K3GaBi2 [Ibam] / HSE06 / calculated band-gap energy: 0.58 eV
vacancy-ordered double perovskite Cs2PtCl6 / GW (G0W0 from r2SCAN) / calculated band-gap energy: 4.48 eV [measured: optical gap 2.16 eV (powder)]
Rb4TlBr5 [I4/m] / r2SCAN+rVV10 / calculated band-gap energy: 4.15 eV
Li1 Mo3 O8 [C2/m, no. 12] / HSE06 / calculated band-gap energy: 2.26 eV
Rb3Tl3PuBr8 [R-3m] / r2SCAN+rVV10 / calculated band-gap energy: 0.10 eV
Cu2 F8 Na1 Nd1 [I422, no. 97] / r2SCAN (remark: 4f levels left out) / calculated band-gap energy: 2.37 eV
B3 Pt4 Rh1 [Cc, no. 9] / r2SCAN / calculated band-gap energy: 0.00 eV
infinite-layer SrCuO2 [P4/mmm, no. 123] / HSE06 / calculated band-gap energy: 2.16 eV [measured: SrCuO2 (phase not stated): optical gap 1.8 eV (charge-transfer gap)]
Ca1 Mg3 Pd1 [Pnma, no. 62] / r2SCAN / calculated band-gap energy: 0.00 eV
Cr2 K3 P3 S12 [P2_1/c, no. 14] / HSE06 / calculated band-gap energy: 3.08 eV
Ir4 Pr5 Sn10 [P4/mbm, no. 127] / r2SCAN (remark: 4f levels left out) / calculated band-gap energy: 0.00 eV
Br7 Ca2 Cs3 [I4/mmm, no. 139] / HSE06 / calculated band-gap energy: 5.63 eV